DFT results

crystal  symmetry  case  functional  remark  vacuum work function [eV]  lab value
Fe3Pt  -  (100) film, t ≈ 7 Å, outermost Fe atoms replaced with Mo  DFT (r2SCAN)  doubtful  4.91  -
Y2C  P-3m1  (11-20) surface, 5.3 Å film  DFT (r2SCAN)  -  2.96  Y2C (R-3m): work function = 2.9 eV (polycrystal, photoelectron spectroscopy)
Mg4IrRhGe2(11-20) surface  No. 187  10.7 Å slab  DFT-PBEsol  -  4.26  -
NbPtGe  Pnma  (001) surface, 3.7 Å film  hybrid DFT (HSE06)  doubtful  4.34  -
FeCo3Pd2(10-10) surface  No. 164  9.0 Å slab  HSEsol  -  4.62  -
VMoP2(10-10) surface  No. 164  8.1 Å slab  DFT-PBEsol  -  4.77  -
V4GaGeC2  P-6m2  (11-20) surface, 7.3 Å film  hybrid DFT (HSE06)  -  3.93  -
Ta5Ru6Cu(0 0 1) surface  No. 71  6.6 Å slab  hybrid DFT (HSE06)  -  4.91  -
LiO3(0 1 0) surface  No. 44  12.4 Å slab  TASK  -  6.36  -
Nb6Mo5Cu(0 0 1) surface  No. 71  6.7 Å slab  DFT (r2SCAN)  -  4.86  -
Ti2MoGe6(0 0 1) surface  No. 21  20.1 Å slab  hybrid DFT (HSE06)  -  3.97  -
Fe3Pt2Pd  -  (101) film, ~10 Å thick ({301} of the parent tetragonal lattice), outermost Pt replaced by Mn  hybrid DFT (HSE06)  -  4.15  -